BiSbSe3 (Immm) was studied in MS2 (remark: doubtful: it includes the strain energy of another functional's geometry), where its E_f equals -0.03 eV per atom.
Within PW91, Cd3BeS2Se2 (P3m1) (+1% (11-20) biaxial strain, out-of-plane dimension fixed) is found to have a m_e* of 0.13 m0.
Within DFT (PBE), CsCl-type HgLi (Pm-3m) is found to have a bulk elastic modulus of 33 GPa.
Within MACE-MPA-0 (machine-learned potential), Ge5SiN8 (Pm) (uniaxially strained by +2% along [001], zero transverse strain) is found to have a strain energy of 4.163 meV atom⁻¹ and a uniaxial stress σ (positive in tension) of 5.265 GPa.
Within revTPSS, a 2D sheet of Re3Te2Se2Br (biaxial in-plane strain ε = +1%) is found to have a valence band maximum below the vacuum level of 6.04 eV.
A sheet of Mo3Se5S (+1.5% biaxial strain in its plane) was studied in DFT (PBE) (remark: doubtful), where its electron affinity χ equals 4.26 eV.
PdNiGeSi (Pmc21) was studied in DFT (PBE), where its longest Ni–neighbour distance in the first coordination sphere equals 2.469 Å.
Rb2HgF4 (I4/mmm) was studied in LAK, where its m_e* equals 0.59 m0.
Within DFT (PBE), VTa2CN2 (Amm2) is found to have an electronic DOS in a window of about ±0.2 eV centered on the Fermi energy of 0.212 states/eV per atom.
Ga4P2AsSb (Pmm2) (+2% (100) biaxial strain, out-of-plane dimension fixed) was studied in DFT (PBEsol), where its calculated VBM–CBM gap equals 0.00 eV.
Within optB88-vdW, hcp Li (P63/mmc) (-2% uniaxial strain along [11-20]) is found to have an electronic DOS in a window of about ±0.2 eV centered on the Fermi energy of 0.484 states/eV per atom, a ⟨v_F⟩ of 7.676 10⁵ m/s, a strain energy of 0.148 meV atom⁻¹ and a uniaxial stress σ (positive in tension) of -0.280 GPa.
strontium hafnium oxide (Cmcm) (uniaxially strained by +1% along [100], zero transverse strain) was studied in DFT (PBE), where its m_e* equals 0.58 m0.
cubic SrSnO3 (Pm-3m) was studied in MACE-MPA-0+D3(BJ) (machine-learned potential) (remark: without LO-TO splitting), where its maximum zone-center phonon frequency (no LO-TO splitting) equals 679 cm-1.
Within DFT-LDA, Ge5Si (P-3m1) (-2% biaxial strain parallel to (0001)) (remark: without LO-TO splitting) is found to have a maximum zone-center phonon frequency (no LO-TO splitting) of 411 cm-1.
InCuSc2O4 (P-6m2) was studied in PET-OMAD-S (machine-learned potential) (remark: without LO-TO splitting), where its maximum zone-center phonon frequency (no LO-TO splitting) equals 712 cm-1.
Pb2CaSrS6 (I-42m) was studied in MACE-MPA-0 (machine-learned potential), where its E_f equals -0.83 eV per atom.
In experiments on InTe (Fm-3m), the volume is 29.22 Å³/atom (diffraction). indium(II) telluride (I4/mcm) was studied in PET-OMAD-S (machine-learned potential), where its mean atomic volume equals 30.6 A^3/atom.
Experimentally, GaN (P63mc) has a band gap of 3.4 eV (hexagonal). wurtzite gallium(III) nitride was studied in DFT (PBE), where its calculated VBM–CBM gap equals 1.95 eV.
Within DFT (PBE), Sn2Ag3Au3 (Pm) is found to have a mean atomic volume of 19.5 A^3/atom.
Within rSCAN, Mn3HgTe4 (P-3m1) (spins antiparallel between neighbouring (10-10) planes) is found to have a magnetic moment per atom of 0.00 μB per atom.
Sc2CO (P-6m2) was studied in DFT (PBE), where its electronic DOS in a window of about ±0.2 eV centered on the Fermi energy equals 0.061 states/eV per atom.
In2PI (P-6m2) was studied in DFT-LDA, where its wavenumber of the lowest-lying optical phonon at the Brillouin zone centre (negative if imaginary) equals -26.49 cm-1.
In the lab, CdSe (P63mc) shows a band gap of 1.74 eV (hexagonal). Within revPBE+D3(BJ), wurtzite cadmium(II) selenide (P6_3mc) is found to have a calculated direct band gap of 0.749 eV.
Within PW91, Li8VO6 (R-3) (+2.25% biaxial strain in the (0001) plane) is found to have a largest local spin magnetic moment μ_spin of 0.945 μ_B.
Within GLLB-SC, SnTiSr2O6 (I4/m) is found to have a calculated VBM–CBM gap of 5.34 eV.
Within PBE+D3, Al2SeS (P-6m2) is found to have a mean atomic volume of 23.4 A^3/atom.
Within DFT (PBE), a sheet of NiZnPCl is found to have a mean distance to the closest neighbouring atom of 2.278 Å, a thickness t measured between outermost atomic centres of 3.154 Å, an a of 3.926 Å and a mean distance d_avg of the 4 nearest atoms from the Ni site of 2.336 Å.
Experiment gives Nb2O5 (orthorhombic, Pbam) a band gap of 3.5 eV. Within PBE0@PBE, niobia (Cmmm) is found to have a calculated direct band gap of 4.688 eV.
PbCdTe2 (P-6m2) (at 1.5 GPa) was studied in revTPSS, where its electronic DOS in a window of about ±0.2 eV centered on the Fermi energy equals 0.426 states/eV per atom.
TiSiC2 (P3m1) (+0.75% biaxial strain parallel to (0001)) was studied in DFT (PBEsol), where its calculated direct band gap equals 1.063 eV.
When Ti2O3 (R-3c) is measured, the highest zone-centre phonon is 567 cm⁻¹ (298 K, Eg mode, Raman). titanium sesquioxide (R-3c) was studied in PET-OMAD-S (machine-learned potential) (remark: without LO-TO splitting), where its maximum zone-center phonon frequency (no LO-TO splitting) equals 533 cm-1.
Within DFT-LDA, Mo3NbTaAg (Cmm2) is found to have an E_f of 0.10 eV per atom.